DFT results

## La12Co6Sb (Im-3)
DFT-r2SCAN results
fractional change in magnetic moment per fractional change in volume: 3.68
bulk modulus: 38.3 GPa

## tetragonal Mn3B2 (P4/mbm)
DFT-r2SCAN results
fractional change in magnetic moment per fractional change in volume: 1.29
bulk modulus: 250 GPa

## Ba2FeInO5 (Imma)
r2SCAN+U results
fractional change in magnetic moment per fractional change in volume: 0.06
bulk modulus: 107 GPa

## MnFe4Zn (P-3m1)
DFT-r2SCAN results
fractional change in magnetic moment per fractional change in volume: 0.83
bulk modulus: 129 GPa

## hexagonal Zr3V2Ge3 (P6_3/mcm)
DFT-r2SCAN results
fractional change in magnetic moment per fractional change in volume: 2.12
bulk modulus: 130 GPa

## orthorhombic Co6GaAl5 (Cmmm)
DFT-r2SCAN results
fractional change in magnetic moment per fractional change in volume: 4.66
bulk modulus: 175 GPa

## Ti4PdIn5 (P4/mmm)
DFT-r2SCAN results
fractional change in magnetic moment per fractional change in volume: 6.02
bulk modulus: 96.4 GPa

## orthorhombic V8Ga (Fmmm)
DFT-r2SCAN results
fractional change in magnetic moment per fractional change in volume: 4.42
bulk modulus: 154 GPa

## KOs2O6 (Fd-3m)
DFT-r2SCAN results
fractional change in magnetic moment per fractional change in volume: 1.27
bulk modulus: 131 GPa
experimental value: bulk modulus 154 GPa (295 K, synchrotron powder XRD in a diamond anvil cell to 32.5 GPa)

## La6PtP2Se3 (C2/m)
r2SCAN+rVV10 results
fractional change in magnetic moment per fractional change in volume: 6.78
bulk modulus: 73.1 GPa

## tetragonal MgFe2Rh4Al (P4/mmm)
DFT-r2SCAN results
fractional change in magnetic moment per fractional change in volume: 0.26
bulk modulus: 195 GPa

## tetragonal ScHfZrIn (P4/nmm)
DFT-r2SCAN results
fractional change in magnetic moment per fractional change in volume: 4.36
bulk modulus: 87.3 GPa

## rhombohedral YCr6S8 (R-3)
DFT-r2SCAN results
fractional change in magnetic moment per fractional change in volume: 0.58
bulk modulus: 65.4 GPa

## Mn2Pd9Cu (P4/mmm)
DFT-r2SCAN results
fractional change in magnetic moment per fractional change in volume: 0.28
bulk modulus: 167 GPa

## trigonal VMnGaC (P-3m1)
DFT-r2SCAN results
fractional change in magnetic moment per fractional change in volume: 0.73
bulk modulus: 174 GPa

## tetragonal MnAgAu4 (P4/mmm)
DFT-r2SCAN results
fractional change in magnetic moment per fractional change in volume: 0.26
bulk modulus: 128 GPa

## hexagonal LuCo3B2 (P6/mmm)
DFT-r2SCAN results
fractional change in magnetic moment per fractional change in volume: 3.19
bulk modulus: 220 GPa

## TiVCo2 (P4/mmm)
DFT-r2SCAN results
fractional change in magnetic moment per fractional change in volume: 1.16
bulk modulus: 184 GPa

## orthorhombic Cr2NiPt6 (Fmmm)
DFT-r2SCAN results
fractional change in magnetic moment per fractional change in volume: 1.16
bulk modulus: 229 GPa

## tetragonal V2CuSb3 (P-4m2)
DFT-r2SCAN results
fractional change in magnetic moment per fractional change in volume: 1.24
bulk modulus: 108 GPa

## tetragonal Fe2NiZn (P4mm)
DFT-r2SCAN results
fractional change in magnetic moment per fractional change in volume: 0.55
bulk modulus: 160 GPa

## MoCr5Ge2 (P-4m2)
DFT-r2SCAN results
fractional change in magnetic moment per fractional change in volume: 11.3
bulk modulus: 186 GPa

## orthorhombic EuPd (Cmcm)
DFT-r2SCAN results
fractional change in magnetic moment per fractional change in volume: 0.03
bulk modulus: 54.7 GPa

## Ti5Co4Ga (P4/mmm)
DFT-r2SCAN results
fractional change in magnetic moment per fractional change in volume: 1.54
bulk modulus: 153 GPa

## tetragonal Ni4Cu4Zn (I4/mmm)
DFT-r2SCAN results
fractional change in magnetic moment per fractional change in volume: 3.66
bulk modulus: 182 GPa

## VNi2 (Cmcm)
DFT-r2SCAN results
fractional change in magnetic moment per fractional change in volume: 2.23
bulk modulus: 222 GPa

## Fe3Co4Ga (P4/mmm)
DFT-r2SCAN results
fractional change in magnetic moment per fractional change in volume: 0.30
bulk modulus: 205 GPa

## tetragonal Sc4Mn3Al16 (P4/mmm)
DFT-r2SCAN results
fractional change in magnetic moment per fractional change in volume: 1.57
bulk modulus: 88.5 GPa

## orthorhombic V4O9 (Pnma)
r2SCAN+U results
fractional change in magnetic moment per fractional change in volume: 0.18
bulk modulus: 110 GPa

## trigonal V3CrAl2C2 (P3m1)
DFT-r2SCAN results
fractional change in magnetic moment per fractional change in volume: 3.41
bulk modulus: 172 GPa

## tetragonal BaMn2Sn2 (I4/mmm)
DFT-r2SCAN results
fractional change in magnetic moment per fractional change in volume: 0.31
bulk modulus: 48.9 GPa

## MnIrPtAl (I-4m2)
DFT-r2SCAN results
fractional change in magnetic moment per fractional change in volume: 0.47
bulk modulus: 215 GPa